TaNbAs2 (Imm2), +1% biaxial strain in the (001) plane, other dimensions held by optB88-vdW -> calculated band gap 0.00 eV
GaAlNAs (P3m1), -1% biaxial strain parallel to (0001) by SevenNet-0 (machine-learned potential) -> volume 17.0 Å³ per atom
Al4SbAs3 (P-43m), +1.5% biaxial strain in the (001) plane by DFT (PBE) -> volume 25.5 Å³ per atom
K$_{2}$HF (P4/mmm), +1% biaxial strain parallel to (110) by DFT (PBEsol) -> static dielectric constant 7.7
ZrO$_{2}$ (P4$_{2}$/nmc), -2.4% [001] uniaxial strain by MACE-MPA-0 (machine-learned potential) (remark: without LO-TO splitting) -> highest zone-center phonon 619 cm⁻¹; vs lab value: unstrained ZrO2 (tetragonal, P42/nmc): highest zone-centre phonon = 648 cm⁻¹ (powder, Raman spectroscopy)
LuSbPNF$_{2}$ (Pm), +1.6% biaxial strain parallel to (010) by PET-OMat-S (machine-learned potential) -> volume 18.8 Å³ per atom
WAlN$_{2}$ (P6$_{3}$/mmc) by DFT (PBE) -> volume 9.5 Å³ per atom
SeS2 (C2), at 2 GPa by revPBE+D3(BJ) (remark: doubtful) -> hole mass (harmonic mean over directions) 0.408 m_e
CaSc$_{2}$ZrO$_{6}$ (P4/mmm) by PBE0 -> calculated smallest direct gap 3.499 eV
PtGeSe$_{2}$ (P4mm) by rVV10 -> calculated band gap 0.00 eV
CaPbZr$_{2}$O$_{6}$ (Amm2), pressure: 16 GPa by DFT (PBEsol) -> longest distance from Zr to its first shell of neighbours 2.093 Å, change in volume -9.415 %
InGaAsSb (Pmm2) by DFT (PBEsol) -> volume 28.4 Å³ per atom
Sn5Ge3O8 (Cm), at 1.5 GPa by rev-vdW-DF2 -> calculated smallest direct gap 1.507 eV
LaCuOS (P4/nmm), +1.5% uniaxial strain along [110] by HSEsol -> calculated band gap 2.78 eV; vs lab value: unstrained LaCuOS (tetragonal layered LaCuOS-type, P4/nmm): band gap = 3.14 eV (powder, optical absorption edge)
Hf$_{2}$ZrSnO$_{8}$ (P$\bar{4}$2m) by DFT (PBE) -> calculated band gap 3.82 eV
CaLaPd$_{4}$As$_{4}$ (C2/m), keeping the SrLaPd$_{4}$As$_{4}$ lattice by DFT (PBEsol) -> calculated band gap 0.00 eV
Ru2PdIrSi2 (P-6m2) by MACE-MPA-0 (machine-learned potential) -> formation energy -0.33 eV per atom
TiCrPt$_{4}$ (P6$_{3}$/mmc) by DFT (PBE) -> lattice constant a 5.231 Å, lattice constant c 16.90 Å
MnSe (P6$_{3}$/mmc), pressure: 16 GPa by DFT (r2SCAN) (remark: not the ground state; doubtful: it relaxed to a cell whose proportions differ from the given one's by over 8%) -> magnetic moment 2.26 μB per atom
Zn$_{2}$Sn$_{2}$C$_{3}$ (R3m) by DFT (PBE) -> density of states within about 0.2 eV of the Fermi level 0.142 states/eV per atom
CaGa$_{2}$ (P6/mmm) by DFT (PBEsol) -> formation energy -0.51 eV per atom; vs lab value: CaGa2 (P63/mmc): formation enthalpy = -116 kJ/mol (give or take 0.05, at 298 K, by liquid-gallium solution calorimetry)
Co$_{2}$NiSi$_{6}$ (I4/mmm) by PET-OMat-S (machine-learned potential) -> volume 12.9 Å³ per atom
Sr$_{2}$RuPbO$_{6}$ (I4/m) by DFT (PBE) (remark: doubtful) -> density of states within about 0.2 eV of the Fermi level 0.179 states/eV per atom, spin polarisation near the Fermi level -9.87 %
B1 RbF by DFT (LDA) -> calculated smallest direct gap 5.942 eV; vs lab value: band gap = 10.3 eV (NaCl structure)